First-principles data

compound	symmetry	case	theory	remark	result	expt.
wurtzite HgSe	P63mc	on the lattice of CdSe	MACE-MPA-0+D3(BJ) (machine-learned potential)	-	bulk modulus 51 GPa	HgSe (zinc blende, F-43m): bulk modulus 51.6 GPa (high-pressure elastic constant measurement)
orthorhombic Y2Sc3Al2InN8	Pmm2, no. 25	-	r2SCAN	-	mean electron effective mass 0.36 m_e	-
orthorhombic ScHO2	Cmc21, no. 36	at 6 GPa	r2SCAN+rVV10	-	mean electron effective mass 1.61 m_e	-
Zn4WO7	F-43m	-	PET-MAD-S 1.6 (machine-learned potential)	-	lowest optical phonon at the zone centre (negative if imaginary) 69.94 cm⁻¹	-
GeSiCSn	P3m1	at 16 GPa	r2SCAN	-	density of states within about 0.4 eV of the Fermi level 0.207 states/eV per atom	-
2H-aluminum monophosphide	-	-	HSE06	-	calculated band gap 2.87 eV	AlP (F-43m): band gap 2.5 eV
cubic cadmium(II) selenide	F-43m, no. 216	at 2 GPa	PBEsol+D3(BJ)	without LO-TO splitting	highest zone-center phonon frequency 200 cm-1	CdSe (zincblende, F-43m) at ambient pressure: zone-centre TO phonon 169 cm⁻¹ (300 K)
hexagonal Mo2SSeTe2	P-6m2, no. 187	P-6m2 order with 0% unlike pairs	r2SCAN	doubtful: it includes the strain energy of another functional's geometry	formation energy -0.54 eV/atom	-
monoclinic Co2Pt2PdNi	C2/m, no. 12	-	SevenNet-0 (machine-learned potential)	-	lowest optical phonon at the zone centre (negative if imaginary) 68.46 cm⁻¹	-
orthorhombic KLaHf2O6	Amm2, no. 38	at 2 GPa	PBE0@PBE	-	calculated band gap 6.14 eV	-
orthorhombic TiNiAl	Amm2, no. 38	+3% uniaxial strain along [010]	MEAM (force field)	-	volume 14.2 Å³/atom	-
rhombohedral AuBiAsBr	R3m, no. 160	-	PBE+D3(BJ)	-	volume 27.0 Å³/atom	-
tetragonal Mg2ZnCdO4	P-4m2, no. 115	-1% uniaxial strain along [110]	PBEsol	-	calculated smallest direct gap 1.288 eV	-
tetragonal LuCo2P2	I4/mmm, no. 139	-	PBE	-	volume 13.5 Å³/atom	-
cubic Ag3Sn	Pm-3m, no. 221	-	WC	-	volume 18.5 Å³/atom	Ag3Sn (Pmmn): volume 18.49 Å³/atom (diffraction)
T2-V5B2Si	-	+2% uniaxial strain along [110]	r2SCAN	-	lattice constant a 5.804 Å; lattice constant c 10.66 Å; density 5.631 g/cm³; mean distance to the nearest neighbour 2.184 Å; shortest distance from V to its first shell of neighbours 2.230 Å; longest distance from V to its first shell of neighbours 2.666 Å	unstrained V5B2Si (T2, I4/mcm): a = 5.81, c = 10.79 Å (X-ray powder diffraction)
3C-carborundum	F-43m, no. 216	+4.5% biaxial strain in the (001) plane	GFN1-xTB (tight binding)	-	calculated band gap 1.58 eV	unstrained SiC (F-43m): band gap 2.3 eV
monoclinic PdNiGeSi	Pm, no. 6	+2.4% uniaxial strain along [100], other dimensions held	MACE-MPA-0 (machine-learned potential)	-	energy relative to the unstrained cell 4.831 meV/atom; uniaxial stress, positive in tension 4.400 GPa	-
tetragonal CsHg4As3	P4/mmm, no. 123	-	SCAN	doubtful: it includes the strain energy of another functional's geometry	formation energy -0.03 eV/atom	-
monoclinic SnCdO2	Cm, no. 8	-	rev-vdW-DF2	-	volume 15.6 Å³/atom	-
NaCl (common salt)	-	-	GW (G0W0@PBE)	-	calculated smallest direct gap 8.136 eV	band gap 8.5 eV
GeSi2N4	Pm	+3% uniaxial strain along [100]	HSE06@PBE	-	calculated smallest direct gap 5.172 eV	-
hexagonal TiPdGe	P-62m, no. 189	-3% biaxial strain in the (0001) plane	PBE	-	calculated band gap 0.00 eV	-
rhombohedral ordered In0.4Ga0.6Sb	R3m, no. 160	-	LDA	-	calculated band gap 0.00 eV	In0.4Ga0.6Sb (alloy, F-43m): band gap 0.4 eV (polycrystal, 300 K, electrical and optical)
NbTaV2O8	Pm	-	PBE	-	net magnetic moment 0.33 μB/atom	-
ordered In0.5Ga0.5S	-	two-dimensional structure, -0.5% biaxial strain in its plane	PBEsol	without LO-TO splitting	highest zone-center phonon frequency 337 cm-1	-
trigonal Hg2Zn6S7Se	P3m1, no. 156	-	PBE+U	-	hole mass (harmonic mean over directions) 0.523 m_e	-
trigonal HfZrTiN3	P3m1, no. 156	+1.5% biaxial strain in the (0001) plane	PBEsol	-	volume 11.0 Å³/atom	-
orthorhombic Sn2GeC	I212121, no. 24	-	PBEsol	-	volume 20.9 Å³/atom	-
monoclinic InGaAl2O6	Cm, no. 8	-0.5% biaxial strain in the (001) plane	PBE	-	mean electron effective mass 0.28 m_e	-
rhombohedral ordered KCl0.5Br0.5	R-3m, no. 166	+1% biaxial strain in the (0001) plane, other dimensions held	r2SCAN+D3(BJ)	-	calculated band gap 5.25 eV	-
Ba2ZrSnO6	P4/mmm	P4/mmm order with 33% unlike pairs	PBEsol	-	volume 14.3 Å³/atom	-